Computed values

1. SrYCuS3 [Pnma, #62]: r2SCAN density 4.26 g/cm^3, energy relative to competing phases -52 meV/atom, cohesive energy per atom 5.07 eV/atom
2. PuPt [Cmcm, #63]: r2SCAN volume per atom 23 Å³/atom
3. distorted 1T-NbTe2, (20-1)-oriented surface: RPBE ΔE_H (RPBE) 0.40 eV
4. TiBe16Ge15As32 [P-4, #81]: r²SCANh density 4.84 g/cm^3, energy relative to competing phases 19 meV/atom
5. Gd4Co3Ga16 [P4/mmm, #123]: r2SCAN density 8.02 g/cm^3, energy relative to competing phases -12 meV/atom, cohesive energy per atom 3.79 eV/atom, density of states at the Fermi energy 0.18 per eV per atom
6. NaBa3TaO6 [R-3c, #167], (11-20)-oriented surface: r2SCAN surface energy per unit area 0.8 J m-2
7. HfNb2C2 [R-3m, #166]: r²SCAN+rVV10 ΔEf -0.8 eV/atom
8. Ti4AgC3 [P63/mmc, #194]: r2SCAN ΔEf -0.8 eV/atom
9. Ge3SiO8 [P3221]: HSE06 calculated energy gap 5.8 eV
10. W4GaC2 [Cmcm, #63]: r2SCAN ΔEf 0.2 eV/atom
11. Cs8K8AgPb15Cl48 [P1, #1]: r²SCAN+rVV10 ΔEf -1.8 eV/atom
12. Sr2CuO2Br [R-3m, #166]: r²SCAN+rVV10 magnetic moment 0.0 μ_B/atom
13. ErTiO3Br [C2/m, #12]: derived from HSE06, and from the study of self-trapping (r²SCAN, with the carrier's self-interaction removed), with any spin-orbit correction (remark: 4f levels left out) calculated Eg (incl. any SOC shift) − STH level depth 2.45 eV
14. AlMoO3 [P21/m]: r²SCAN+U ΔEf -2.6 eV/atom
15. orthorhombic perovskite LaScO3, (100)-oriented surface: HSE06, as a correction to r²SCAN HSE06 electron affinity 1.01 eV, IP (HSE06) 6.89 eV
16. NiZr(BO3)2 [R-3, #148]: HSE06, on the structure from r²SCAN+U, of the electrons alone, at long wavelengths Δn 0.090, index of refraction (n) 1.903
17. TiSn2O4 [P42/mbc, #135]: G₀W₀@r²SCAN calculated Eg,dir − Eg (G0W0, no excitonic effects) 0.04 eV
18. ZnInAlO4 [R3m]: r2SCAN density 5.76 g/cm^3, energy relative to competing phases 53 meV/atom, cohesive energy per atom 4.98 eV/atom
19. KSO2Br [Pmmn, #59], Al(S) center: the study of a defect in DD-RSH-CAM (with r²SCAN+rVV10's lattice and size correction) DD-RSH-CAM donor transition level below the conduction band minimum 2.39 eV, defect acceptor level above the VBM (DD-RSH-CAM) 2.02 eV, deepest defect level from the nearest band edge (DD-RSH-CAM) 2.02 eV
20. Rb2ZnGeSe4 [I-42m]: HSE06 calculated energy gap 2.7 eV
21. Ac2InTe [P4/mmm, #123], (210)-oriented surface: r2SCAN WF 3.1 eV
22. CrNbO4 [Pbcn]: r2SCAN B0 244 GPa [experimental value: CrNbO4 (alloy, P42/mnm): bulk modulus 180 GPa]
23. Pt4Ag5 [I4/mmm, #139]: r2SCAN B0 166 GPa
24. Nb4Fe4Si7 [I4/mmm, #139]: r2SCAN largest atom-resolved magnetic moment 1.62 μ_B, Js 0.00 T, abs(P(EF)) 0.00 %, min(E_non-FM) − EFM -23 meV per magnetic atom
25. Zr2AgCd [P4mm, #99]: r2SCAN B0 94 GPa
26. YInSe3 [R3m], (11-20) surface: r²SCAN+D4 surface energy per unit area 0.7 J m-2
27. LiZn14Ge16SbO48 [R3, #146], no spin: r²SCANh volume per atom 10 Å³/atom
28. Ba7SrTi8O24 [I4mm, #107]: r²SCAN+rVV10 volume per atom 13 Å³/atom
29. Sr16Rh8Ta7PO48 [I4/m, #87], (110)-oriented surface: r2SCAN (remark: may be polar) surface energy per unit area 1.3 J m-2
30. HfZrOs2 [Fm-3m, #225], (331)-oriented surface: r²SCAN+rVV10 surface energy per unit area 3.2 J m-2
31. TaNb2W2 [Cmcm, #63], dilute-limit Cs incorporation: r2SCAN solution energy of Cs relative to its pure element 7.13 eV, solution energy of Cs at the solubility limit 7.13 eV, change in crystal volume on incorporating a single cesium impurity 10.2 Å³
32. K4TeO4 [P-1, #2]: r2SCAN volume per atom 20 Å³/atom